1. CaAu9Bi2 [R-3m]: r2SCAN quadrupole coupling size (Bi) 52.1 MHz, highest NQR line (Bi) 8.68 MHz
2. Na3Li2AtO6 [C2/m]: r2SCAN electron density of states mass 0.67 m_e, effective density of conduction states at 300 K 1.4e+19 per cm³, distance to the next conduction band 4.76 eV, hole mass 4.9 m_e, hole density of states mass 12 m_e, effective density of valence states at 300 K 1e+21 per cm³
3. Sr3PbS4 [Pmmm]: r²SCAN+rVV10 electron density of states mass 1.6 m_e, effective density of conduction states at 300 K 4.9e+19 per cm³, distance to the next conduction band 0.02 eV, hole mass 0.47 m_e, hole density of states mass 0.58 m_e, effective density of valence states at 300 K 1.1e+19 per cm³
4. C8H2ClIN2S2Se2 [Pc]: r²SCAN+rVV10 mean Bader charge (C) 0.11 e, mean Bader charge (H) 0.09 e, mean Bader charge (N) -1.28 e, mean Bader charge (Se) 0.44 e, mean Bader charge (S) 0.27 e, mean Bader charge (I) 0.28 e
5. Li8ThSe6 [R-3]: r2SCAN energy above hull 3 meV/atom, cohesive energy 3.80 eV/atom, density 4.11 g/cm³, formation energy with spin-orbit coupling -1.546 eV/atom
6. ScCu5Au6 [Cmmm]: r2SCAN mean Bader charge (Sc) 1.71 e, mean Bader charge (Cu) 0.30 e, mean Bader charge (Au) -0.53 e
7. HfCoGa2 [I4mm]: r2SCAN mean interband ε2 from 800 to 2500 nm 31
8. NaTe3 [P-3c1]: r²SCAN+rVV10 mean Bader charge (Na) 0.84 e, mean Bader charge (Te) -0.28 e
9. Rh5InAl4 [P4/mmm]: r2SCAN colour CIELAB (L*) 75, colour CIELAB (a*) 0.00, colour CIELAB (b*) 4, colour CIELAB (C*) 4
10. AlTa6C3S6 [C2/m]: r2SCAN shear modulus 81.8 GPa, Young's modulus 203 GPa, Poisson ratio 0.24, density 9.13 g/cm³, hydrostatic bulk modulus 129 GPa, universal anisotropy index 0.38
11. Tl4RhSbCl12 [P4/mmm]: r²SCAN+rVV10 field gradient Vzz (Tl) 2.61 ×10²¹ V/m², field gradient's asymmetry (Tl) 0.81, field gradient Vzz (Rh) -1.50 ×10²¹ V/m², field gradient's asymmetry (Rh) 0.00, field gradient Vzz (Sb) 3.21 ×10²¹ V/m², field gradient's asymmetry (Sb) 0.00
12. ZrAuSn2 [P4/mmm]: r2SCAN formation energy -0.31 eV/atom
13. tin ditelluride (SnTe2) [P2_1/m]: r²SCAN+rVV10 elastic constant (C46) 10.7 GPa
14. AuGe13Si17P [P1]: r2SCAN resistivity times mean free path along worst axis 414 ×10⁻¹⁶ Ω m²
15. BaLaSb2Se6 [P2_1/c]: r²SCAN+rVV10 distance to the next valence band 0.00 eV
16. Ba2CePuO6 [P2_1/c]: r2SCAN formation energy -3.39 eV/atom
17. HfTiP [Pnma]: r2SCAN mean Bader basin volume (Hf) 15.5 Å³, mean Bader basin volume (Ti) 11.7 Å³, mean Bader basin volume (P) 21.0 Å³
18. La6Ga2Al [Immm]: r2SCAN electrons per atom (filled shells, La 5d) 2.1, band centre from the Fermi level (filled shells, La 5d) -1.14 eV, electrons per atom (filled shells, La 4f) 0.1, band centre from the Fermi level (filled shells, La 4f) -0.73 eV, electrons per atom (filled shells, Ga 4s) 1.1, band centre from the Fermi level (filled shells, Ga 4s) -5.74 eV
19. Cs2AmO2F4 [C2/m]: r2SCAN quadrupole coupling size (O) 2.67 MHz, highest NQR line (O) 0.795 MHz, field gradient Vzz (F) 5.06 ×10²¹ V/m², field gradient's asymmetry (F) 0.63
20. AgAuTa2S4 [P-3m1]: r2SCAN interband onset 0.70 eV, sunlight absorbed by an opaque piece 61 %, daylight through a 10 nm film 32 %, width of hyperbolic range 0.00 eV, mean interband ε2 from 800 to 2500 nm 7.1
21. Cs2TcI5Cl [I4mm]: r²SCAN+rVV10 mean spins with what they induce (Tc) 3 μB
22. MgV2O4 [P1]: r²SCAN+U volume 10.7 Å³/atom; vs lab value: MgV2O4 (Fd-3m): volume 10.66 Å³/atom (diffraction)
23. Pd14CuSb [Amm2], 121Sb nuclear gamma resonance (NGR) spectrum: r2SCAN isomer shift against InSb (Sb) 1.70 mm/s, quadrupole coupling (Sb) 1.93 mm/s, field gradient Vzz (Sb) -4.40 ×10²¹ V/m², field gradient's asymmetry (Sb) 0.83
24. EuNiH3 [Pm-3m]: r2SCAN nearest neighbours (Ni–H) 1.80 Å, nearest neighbours (Eu–H) 2.55 Å
25. MnSc2TiO6 [P21/c]: r²SCAN+U elastic constant (C46) 10.4 GPa
26. Ta6Nb3Mo [P2_1/m]: r2SCAN states at Fermi level with spin-orbit coupling 1.16 per eV per atom
27. knorringite (Mg3Cr2Si3O12): r²SCAN+U distance to the next valence band of its spin 0.00 eV
28. Y2NiIr4P3 [P-4m2]: r2SCAN sizes of spin moments (with spin-orbit coupling, Ni) 0.00 μB
29. K6ZnO4 [P63mc]: r2SCAN energy above hull 0.0 meV/atom, cohesive energy 2.97 eV/atom, density 3.01 g/cm³
30. Y4Pt3Zn [Imm2]: r2SCAN states at the Fermi level per eV per atom of its element (Y 4d) 0.86, states at the Fermi level per eV per atom of its element (Pt 5d) 0.12, states at the Fermi level per eV per atom of its element (Zn 3d) 0.014
31. zinc tetracyanonickelate (ZnNi(CN)4) [P4_2/mcm]: r2SCAN electron mass (in the ab plane) 2.2 m_e, electron mass (along c) 7.9 m_e
32. Mg3Rh5P2 [P4/mbm]: r2SCAN volume 14.8 Å³/atom